{"formula": "Fe5Pd4Pt", "sg": "P4/mmm, tetragonal", "xc": "optB88-vdW", "DOS near E_F (about ±0.2 eV) [states/eV per atom]": 0.647, "electron spin polarization in an energy window around E_F [%]": -57.27, "largest on-site spin moment [Bohr magnetons]": 2.879}
{"formula": "Li2Mg3As2S", "sg": "P4/mmm, tetragonal", "xc": "PET-OMAD-S (machine-learned potential)", "elastic tensor component C44 [GPa]": 23.26}
{"formula": "Bi2YAlO6", "sg": "P4/mmm, tetragonal", "xc": "CHGNet 0.3.0 (machine-learned potential)", "mean atomic volume [Å^3/atom]": 13.7}
{"formula": "Ge2SSe", "sg": "R-3m", "case": "at 4 GPa", "xc": "PBE", "relative change in volume ΔV/V_0 [%]": -5.577}
{"formula": "Rb2PbPBr", "sg": "Cmmm, orthorhombic", "xc": "PW91", "remark": "doubtful: it includes the strain energy of another functional's geometry", "formation energy [eV atom⁻¹]": -0.61}
{"formula": "CuBSi", "sg": "P63/mmc, hexagonal", "xc": "PBEsol", "DOS near E_F (about ±0.2 eV) [states/eV per atom]": 0.155}
{"formula": "GeSnO4", "sg": "I41md", "xc": "PBE", "formation energy [eV atom⁻¹]": -1.58}
{"formula": "Ag2Li2OI2", "sg": "I4/mmm, tetragonal", "xc": "PBEsol", "formation energy [eV atom⁻¹]": -0.85}
{"formula": "KLaIrO4", "sg": "I4mm, tetragonal", "case": "under biaxial strain of +1.5% in the (110) plane, other dimensions fixed", "xc": "RPBE", "DOS near E_F (about ±0.2 eV) [states/eV per atom]": 0.555}
{"formula": "CuWO4", "sg": "P-1", "xc": "MACE-MPA-0 (machine-learned potential)", "mean atomic volume [Å^3/atom]": 11.9, "observed": "volume = 11.10 Å³/atom (diffraction)"}
{"formula": "AuCu I", "case": "(001) biaxial strain, ε = +1%", "xc": "PET-OMat-S (machine-learned potential)", "mean atomic volume [Å^3/atom]": 14.9, "observed": "unstrained AuCu (P4/mmm): volume = 14.39 Å³/atom (diffraction)"}
{"formula": "tetragonal trizinc diphosphide", "xc": "PBE", "unit-cell parameter a [Å]": 8.120, "lattice constant c [Å]": 11.43, "mass density [g/cm³]": 4.549, "mean NN distance [Å]": 2.367, "d_min(Zn–first shell) [Å]": 2.338, "maximum distance from Zn to its first-shell neighbors [Å]": 2.622, "observed": "a = 8.1, c = 11.45 Å (tetragonal), density = 4.55 g/cm³ (288 to 298 K)"}